C₃Cl₆ [P1̄]
functional: HSE06+D3(BJ)
calculated band gap Eg: 4.5 eV

InSH [Pm], +2% uniaxial strain along [001], other dimensions held
functional: SCAN+rVV10
harmonic average of the effective mass of holes over crystal directions: 2.573 m_0

RuCo2NiAl2 [P3m1]
functional: GGA-PBEsol
lowest zone-centre optic mode frequency (negative when imaginary): 161.0 cm-1

Co₈BC₃ [C2/m], collinear AFM, moments changing sign from one (010) plane to the next
functional: GGA-PBEsol
density ρ: 8.080 g/cm3
average nearest-neighbor distance: 1.878 Å

Bi₂Si₃O₉ [P6₃/m], (101̄0) biaxial strain, ε = +1.5%
functional: SevenNet-l3i5 (machine-learned potential)
ΔE vs. the undeformed cell: 2.060 meV/atom
mean in-plane stress σ∥ (positive = tensile): 1.472 GPa

In₈NiSc₂ [P4/mmm]
functional: SG4
remark: without LO-TO splitting
ω_max(Γ): 204 cm-1

LiBSe2 [I-42d], -1.5% uniaxial strain along [001]
functional: DFT-LDA
cell volume per atom: 17 Å3/atom

SbGaS₂Se [Cm]
functional: DFT-LDA
remark: doubtful: it includes the strain energy of another functional's geometry
formation enthalpy: -0.3 eV atom⁻¹

tetragonal potassium niobate, (110) biaxial strain, ε = +2%
functional: DD-RSH-CAM
calculated smallest direct gap: 4.666 eV

Co₂VTa₃ [Fmm2], +1% axial strain in the [001] direction
functional: GGA-PBEsol
DOS near EF (about ±0.2 eV): 0.912 states/eV per atom
ΔE vs. the undeformed cell: 0.900 meV/atom
uniaxial tensile stress (negative in compression): 1.939 GPa

C5H8BrIN2OS [P-1]
functional: r2SCAN+D3(BJ)
cell volume per atom: 13 Å3/atom
measured: volume 13.41 Å³/atom (294 K, diffraction)

CsSr2BiO5 [Immm]
functional: HSE
formation enthalpy: -1.9 eV atom⁻¹

AlCr₂Zr₂C₃ [P6₃/mmc]
functional: MACE-MPA-0 (machine-learned potential)
bulk modulus B0: 177 GPa

CaGeP₂O₈ [C2/c]
functional: GGA-PBEsol
onset energy of strong light absorption (abs. coeff. 10/μm): 5.437 eV
power reflection coefficient at 589 nm: 8.332 %
real refractive index (589 nm): 1.812
extinction coefficient at 589 nm: 0.000
real refractive index (193 nm): 1.994
extinction coefficient at 193 nm: 0.294

AlZnTi [P6₃/mmc]
functional: HSE12s
calculated band gap Eg: 0.0 eV

MnHgNa₂Cl₆ [R3]
functional: PBEsol+SOC
maximum local spin moment: 4.355 μ_B
max. abs. orbital moment on a single atom: 0.002 μ_B

Al₃MgSr₂ [Cm]
functional: MACE-MPA-0 (machine-learned potential)
bulk modulus B0: 38 GPa

MgIr2Se6 [Cmmm]
functional: r2SCAN+rVV10
DOS near EF (about ±0.4 eV): 0.795 states/eV per atom

Sn₄HfS₄Se₆ [P3m1], (0001) biaxial strain, ε = -1%
functional: HSE06+D3(BJ)
calculated band gap Eg: 1.1 eV

TaRu3O8 [R-3]
functional: r²SCAN
cell volume per atom: 10 Å3/atom

ordered AlAs₀.₈₇₅Sb₀.₁₂₅ [I4̄2m]
functional: HSE
calculated band gap Eg: 1.9 eV

TaAuAgLiTe₄ [P222]
functional: DD-PBE0
calculated band gap Eg: 1.6 eV

ordered Sn₀.₅Ge₀.₅S [P4/mmm]
functional: SevenNet-l3i5 (machine-learned potential)
elastic stiffness constant C44: 16.24 GPa
Poisson's ratio νH in the Hill approximation: 0.298
longitudinal sound speed in the polycrystalline material: 4.548 km/s
shear sound speed (polycrystalline): 2.439 km/s
ΘD (elastic): 286.4 K

zinc tantalate [P4₂/mnm]
functional: MACE-MPA-0 (machine-learned potential)
bulk modulus B0: 182 GPa